DFT results

In experiments on AlN (F-43m), the highest zone-centre phonon is 646 cm⁻¹ (film, infrared spectroscopic ellipsometry). With vdW-DF-C09, we obtain for hexagonal AlN (P-6m2, #187) (remark: without LO-TO splitting) a highest zone-center phonon of 842 cm⁻¹.

With PET-MAD-S 1.6 (machine-learned potential), we obtain for orthorhombic NbW (Cmmm, #65) (remark: without LO-TO splitting) a highest zone-center phonon of 198 cm⁻¹.

Calculations on PbNbO3 (Pm-3m) with SevenNet-l3i5 (machine-learned potential) (remark: without LO-TO splitting) yield a highest zone-center phonon of 471 cm⁻¹.

With PBE, we obtain for tetragonal AgBiO2 (P4mm, #99) (remark: without LO-TO splitting) a highest zone-center phonon of 359 cm⁻¹.

With PET-MAD-S 1.6 (machine-learned potential), we obtain for Zr4AlN3 (P63/mmc) (on the lattice of Ti4AlN3) (remark: without LO-TO splitting) a highest zone-center phonon of 720 cm⁻¹.

When NiSi (Pnma) is measured, the highest zone-centre phonon is 398 cm⁻¹ (film, Raman scattering at room temperature). With PBEsol, we obtain for NiSi (Pmmn) (+2.4% uniaxial strain along [010], other dimensions held) (remark: without LO-TO splitting) a highest zone-center phonon of 405 cm⁻¹.

As measured, unstrained WSe2 (P63/mmc) has a highest zone-centre phonon of 310 cm⁻¹ (resonant Raman scattering). With PBE+D3(BJ), we obtain for 2H-WSe2 (P63/mmc) (+2% uniaxial strain along [11-20]) (remark: without LO-TO splitting) a highest zone-center phonon of 303 cm⁻¹.

With optB88-vdW, we obtain for orthorhombic TaTiN2 (Imm2, #44) (remark: without LO-TO splitting) a highest zone-center phonon of 595 cm⁻¹.

With LDA, we obtain for Pb2SSe (R-3m) (at 2 GPa) (remark: without LO-TO splitting) a highest zone-center phonon of 201 cm⁻¹.

With r2SCAN, we obtain for cubic ordered Sn0.25Si0.75C (P-43m, #215) (remark: without LO-TO splitting) a highest zone-center phonon of 808 cm⁻¹.

Calculations on a sheet of As2S3 (+2% uniaxial strain in its plane, at right angles to a shortest lattice vector, other dimensions held) with PBEsol (remark: without LO-TO splitting) yield a highest zone-center phonon of 398 cm⁻¹.

With PBEsol, we obtain for GaAlNP (R3m) (remark: without LO-TO splitting) a highest zone-center phonon of 540 cm⁻¹.

With r2SCAN, we obtain for tetragonal Al3As2Sb (I-4m2, #119) (remark: without LO-TO splitting) a highest zone-center phonon of 374 cm⁻¹.

With r2SCAN, we obtain for B2 AlRu (Pm-3m) (remark: without LO-TO splitting) a highest zone-center phonon of 325 cm⁻¹.

Experimentally, NbP (I41md) has a highest zone-centre phonon of 389.2 cm⁻¹ (non-centrosymmetric body-centred tetragonal (NbAs type), single crystal, 300 K, polarized micro-Raman). With r2SCAN, we obtain for tetragonal NbP (I41md, #109) (remark: without LO-TO splitting) a highest zone-center phonon of 390 cm⁻¹.

With PBEsol, we obtain for Ba2ZrPbO6 (Fm-3m) (+2% biaxial strain in the (111) plane) (remark: without LO-TO splitting) a highest zone-center phonon of 717 cm⁻¹.

With EAM (force field), we obtain for tetragonal Fe2Co3Cu3 (P4mm, #99) (remark: without LO-TO splitting) a highest zone-center phonon of 294 cm⁻¹.

With PBEsol, we obtain for tetragonal ordered In0.75Ga0.25Te (I422, #97) (remark: without LO-TO splitting) a highest zone-center phonon of 183 cm⁻¹.

Calculations on hexagonal InGaSeTe (P-6m2, #187) (at 2 GPa) with PBE+D3(BJ) (remark: without LO-TO splitting) yield a highest zone-center phonon of 289 cm⁻¹.

With PBE, we obtain for tetragonal La2PN (P4/mmm, #123) (remark: without LO-TO splitting) a highest zone-center phonon of 258 cm⁻¹.

Calculations on trigonal HfSi3C2Ge2 (P3m1, #156) with MACE-MPA-0 (machine-learned potential) (remark: without LO-TO splitting) yield a highest zone-center phonon of 772 cm⁻¹.

With SevenNet-l3i5 (machine-learned potential), we obtain for orthorhombic ZrTa2NbN4 (Cmmm, #65) (remark: without LO-TO splitting) a highest zone-center phonon of 521 cm⁻¹.

Calculations on defect chalcopyrite ZnIn2Se4 (under biaxial strain of +1.5% in the (001) plane) with PBEsol (remark: without LO-TO splitting) yield a highest zone-center phonon of 210 cm⁻¹.

With PET-OMat-S (machine-learned potential), we obtain for Fe2PtPdNi8 (P2/m) (remark: without LO-TO splitting) a highest zone-center phonon of 267 cm⁻¹.